Computed values

CdIn2SnAs3P in Cc by DFT-r2SCAN => mean atomic volume 28 A^3/atom
PbWO4 in I41/amd by DFT-HSE06 => bulk elastic modulus 66 GPa; vs expt.: PbWO4 (I41/a): bulk modulus 67 GPa
V2AlC MAX phase in P63/mmc, +1.5% biaxial strain in the (10-10) plane by vdW-DF3-opt1 => average DOS within approximately ±0.2 eV of the Fermi level 0.585 states/eV per atom
Ta5Os in No. 123 by MACE-MPA-0 (machine-learned potential) => formation enthalpy -0.2 eV per atom
AgBiSb2Te4 in No. 65 by AM05 => average DOS within approximately ±0.4 eV of the Fermi level 0.440 states/eV per atom
niccolite (NiAs), +1.5% equibiaxial strain in (10-10) by PET-OMat-S (machine-learned potential) => E_strained − E_unstrained 3.229 meV per atom, mean in-plane stress σ∥ (positive = tensile) 2.368 GPa
SbIn3S4Te2 in No. 8, under uniaxial strain of -1.6% in the [001] direction by DFT-PBEsol => mean atomic volume 31 A^3/atom
TaSn in No. 216 by LDA (VWN) => calculated bandgap energy 0.0 eV
Bi2Si3O9 in P63/m, +2.4% uniaxial strain along [1-100] by DFT-PBEsol => CBM effective mass 0.86 m0
ordered Sn2CTe0.5Se0.5 in No. 187 by r²SCAN+rVV10 => average DOS within approximately ±0.2 eV of the Fermi level 0.387 states/eV per atom
CH7N7O4 in No. 7, (001)-plane biaxial strain: -3%, cell clamped out of plane by HSE06+D3(BJ) (remark: doubtful: the cell isn't fully relaxed) => calculated direct band gap 3.859 eV, hole conductivity effective mass (directional harmonic mean) 4.711 m0, E_strained − E_unstrained 1.922 meV per atom, mean in-plane stress σ∥ (positive = tensile) -1.206 GPa
ordered Pt3Al0.5In0.5 in No. 123, ordered P4/mmm structure with 67% unlike-atom pairs by DFT-r2SCAN => mean atomic volume 15 A^3/atom
Sn3S3Se2Te in P3m1, +0.8% biaxial strain in the (0001) plane by r²SCAN+rVV10 (remark: doubtful: the average over energy may be far from the value at the Fermi level itself, and can even change the other way) => average DOS within approximately ±0.2 eV of the Fermi level 0.136 states/eV per atom
Ba3SrPd4Te4 in C2, +0.75% biaxial strain in the (010) plane by DFT-PBEsol => E_strained − E_unstrained 0.745 meV per atom, mean in-plane stress σ∥ (positive = tensile) 0.686 GPa
V2TeSe6 in C2/m by r²SCAN+rVV10 => average DOS within approximately ±0.2 eV of the Fermi level 0.435 states/eV per atom, degree of spin polarisation around EF 64.12 %, largest atomic spin magnetic moment 1.508 Bohr magnetons
Pd3Pb4 in No. 12 by MS-B86bl (remark: doubtful: it includes the strain energy of another functional's geometry) => formation enthalpy -0.2 eV per atom
Cs2KVCl6 in Fm-3m by PBEsol+DMFT => calculated bandgap energy 0.9 eV
ordered LaAl0.75Ga0.25 in No. 12 by DFT-HSE06 => formation enthalpy -0.5 eV per atom
Fe4CoIn2 in No. 166, under uniaxial strain of +0.75% in the [0001] direction by DFT-PBEsol => mean lateral strain ε_lat -0.199 %
ordered Mg0.5Cd0.5Se0.5Te0.5 in No. 160, -1% equibiaxial strain in (10-10) by DFT-PBEsol => mean atomic volume 30 A^3/atom
PbMgSe2 in Pmmn by DFT (LDA) => mean atomic volume 27 A^3/atom
Ge6SiC in No. 156 by DFT (LDA) => average DOS within approximately ±0.2 eV of the Fermi level 0.092 states/eV per atom
Sc5NbRu8In2 in No. 10 by DFT-PBEsol => formation enthalpy -0.4 eV per atom
InScN2 in P-3m1 by HISS => calculated bandgap energy 2.7 eV
Ag3Sn in P63/mmc by DFT-r2SCAN => mean atomic volume 19 A^3/atom; vs expt.: Ag3Sn (Pmmn): volume 18.49 Å³/atom (diffraction)
CaBiTe2Br in C2/m by DFT-r2SCAN => ρ 5.257 g/cm³, mean NN distance 2.957 Å, lattice constant a 15.04 Å, b 4.377 Å, c lattice constant 11.27 Å, interaxial angle β in the conventional cell 95.62 °
BaCaMnO4 in No. 107, under uniaxial strain of +0.5% in the [001] direction by r²SCAN+rVV10 (remark: doubtful) => CBM effective mass 0.41 m0
CsPbBr3 in No. 140 by PET-OMat-S (machine-learned potential) => formation enthalpy -1.5 eV per atom
D022 TiAl3 by EAM (force field) (remark: doubtful: it relaxed to a cell whose proportions differ from the given one's by over 8%) => C44 24.45 GPa, νH 0.316, aggregate compressional wave velocity VP 4.922 km s⁻¹, shear sound speed (polycrystalline) 2.552 km s⁻¹, θD from elastic constants 330.3 K; vs expt.: C44 92 GPa (tetragonal, single crystal), Poisson's ratio 0.196 (ultrasonic pulse echo), Debye temperature 681 K (single crystal, 295 K, from elastic constants, ultrasonic velocities)
Ag2CuAl2 in No. 139 by HISS => mean atomic volume 16 A^3/atom
Hf5Cd4Al in No. 123, +0.5% equibiaxial strain in (001) by PET-MAD-S 1.6 (machine-learned potential) => mean atomic volume 20 A^3/atom
Ba3GeTe4 in No. 123 by rSCAN => hole conductivity effective mass (directional harmonic mean) 0.481 m0, median photon energy of the optical transitions 3.033 eV